crystal, symmetry, case, experimental value, method, remark, volume [Å³/atom]
zirconium dodecaboride, #225, -, "volume 7.82 Å³/atom (293 K, diffraction)", rSCAN, -, 7.7
zinc metastannate, #161, -, -, rigid-ion Morse (force field), -, 11.0
TiSn3O6, P4/mmm, -, -, DFT (LDA), -, 12.3
Sr2STe, #166, -, -, PET-OMat-S (machine-learned potential), -, 32.6
BST50, #123, under uniaxial strain of -3% in the [001] direction, -, rigid-ion Morse (force field), -, 12.3
TiZr2NbSi4, Pmm2, -, -, DFT-PBE, -, 16.8
B6N5P, Cm, +2.4% biaxial strain in the (001) plane, -, MACE-MPA-0 (machine-learned potential), -, 7.1
ZrTiCu2, P4mm, -, -, DFT-PBEsol, -, 15.4
SrCaZrTiO6, Pmm2, -, -, DFT-PBEsol, -, 13.1
nordenskiöldine (CaB2SnO6), -, under 6 GPa, CaB2SnO6 (R-3) at ambient pressure: volume 10.96 Å³/atom (diffraction), optB88-vdW, -, 10.8
palladium nickel silicide (PdNiSi), #189, under uniaxial strain of +4.5% in the [0001] direction, -, DFT-PBEsol, -, 12.4
MnFe2Ni9 intermetallic, #65, under 3 GPa, -, DFT-PBEsol, -, 10.5
In2GeSiO7, #8, (100) in-plane biaxial strain of +1.5%, -, MACE-MPA-0 (machine-learned potential), -, 13.1
BiGaSe2Te, P3m1, at 1 GPa, -, DFT (LDA), -, 24.7
Mg2TlCd intermetallic, #216, -, -, PBEsol+D3(BJ)-ATM, -, 21.9
rock-salt zinc oxide, #225, -, ZnO (P63mc): volume 11.80 Å³/atom (diffraction), vdW-DF-C09, -, 9.6
GdNi5 intermetallic, #191, under uniaxial strain of -3% in the [11-20] direction, unstrained GdNi5 (P6/mmm): volume 13.79 Å³/atom (diffraction), MACE-MPA-0 (machine-learned potential), -, 13.6
Cs2O6IBr, #8, (001) in-plane biaxial strain of -2%, -, revPBE+D3(BJ), -, 20.1
InGaSb2, P3m1, -, -, SCAN, -, 31.7
HFeS2, #63, -, -, DFT-r2SCAN, doubtful, 13.6
lead cadmium tin telluride (Pb3CdSn2Te6), #65, -, -, DFT-PBEsol, -, 31.4
Sb3N5, #44, -, -, DFT (LDA), -, 12.5
aluminum gallium phosphide (AlGa5P6), #8, (100) in-plane biaxial strain of +1%, -, GFN1-xTB (tight binding), -, 22.6
nickel tin sulfide (NiSnS2), #164, -, -, MACE-MPA-0 (machine-learned potential), -, 18.5
hafnium titanium nitride (Hf3Ti2N5), #71, -, -, DFT-PBE, -, 11.0
Mg3ZnGe2O8, #166, -, -, DFT-PBEsol, -, 10.2
Mg3Al4 intermetallic, #12, (001) in-plane biaxial strain of +1%, -, PET-MAD-S 1.6 (machine-learned potential), -, 18.5
MoSbF, #187, -, -, rev-vdW-DF2, -, 18.6
gadolinium aluminum phosphide (Gd3Al2P4), #15, -, -, PBE+U, -, 21.4
rock-salt lithium chloride, #225, -, volume 17.00 Å³/atom (diffraction), PET-OMat-S (machine-learned potential), -, 17.0
PbS2O5, P21/c, -, -, MACE-MPA-0 (machine-learned potential), doubtful: it relaxed to a cell whose proportions differ from the given one's by over 8%, 18.2
titanium iridium oxide (TiIrO4), #14, under uniaxial strain of -1.5% in the [001] direction, -, PBEsol+U, -, 10.7